Calculated properties

Crystal	Symmetry	System	observed	Functional	Volume [Å³/atom]
Ti3MoSi2	P4/mmm	-	-	PBEsol	15
ZrZnAl₂	P4/mmm, no. 123	-	-	optB88-vdW	17
LiHfPtAl	F4̄3m, no. 216	-	-	PBEsol	15
CsRb₂KS₂	P4̄m2, no. 115	+2.4% uniaxial strain along [100]	-	PBEsol	38
Sc₂Se₃	R3̄c, no. 167	-	-	AM05	24
Ir₂PtNi	I4̄m2, no. 119	-	-	r2SCAN	14
AuSn	Fm3̄m, no. 225	-	AuSn (P63/mmc): volume = 22.35 Å³/atom (diffraction)	PET-OMAD-S (machine-learned potential)	23
beta-Ge3N4	P63/m	-3% biaxial strain in the (10-10) plane	-	r2SCAN	12
Y2SnTe4	C2/m	-	-	LDA	33
Li₂CdGeBr₆	R3, no. 146	-	-	PET-OMat-S (machine-learned potential)	27
Ta5W3N8	C2/m	-	-	r2SCAN+SOC	10
MgSnO3	P21/m	-	-	rVV10	14
W₂RuNi	Pmm2, no. 25	+1% uniaxial strain along [001]	-	r2SCAN-L	14
D019 Fe₃Ga	-	+1.6% biaxial strain in the (10-10) plane	unstrained Fe3Ga (Pm-3m): volume = 12.45 Å³/atom (diffraction)	MS-B86bl	12
Ge2As2Te5	P-3m1	-2.25% uniaxial strain along [11-20]	-	vdW-DF2	33
CaLi₂As₂	P3̄m1, no. 164	-	-	PBEsol	20
Mg₂HfZr₃In₆	I4mm, no. 107	-	-	PBEsol	21
Sc₂RuNi	P4/mmm, no. 123	-	-	vdW-DF-cx	16
NbAu	P4/nmm	-	-	r2SCAN	18
Mg3ZnO4	Cmmm	-	-	LDA	9
TiIr	Cmmm, no. 65	+0.75% biaxial strain in the (001) plane	unstrained TiIr (P4/mmm): volume = 15.21 Å³/atom (diffraction)	MACE-MPA-0 (machine-learned potential)	15
MgHg₄STe₄	Imm2, no. 44	-1% uniaxial strain along [001]	-	MACE-MPA-0 (machine-learned potential)	34
CsKTeBr₄I₂	I4̄m2, no. 119	-	-	LDA	35
Ti₄V₂CN	P3̄m1, no. 164	-	-	HSE06	13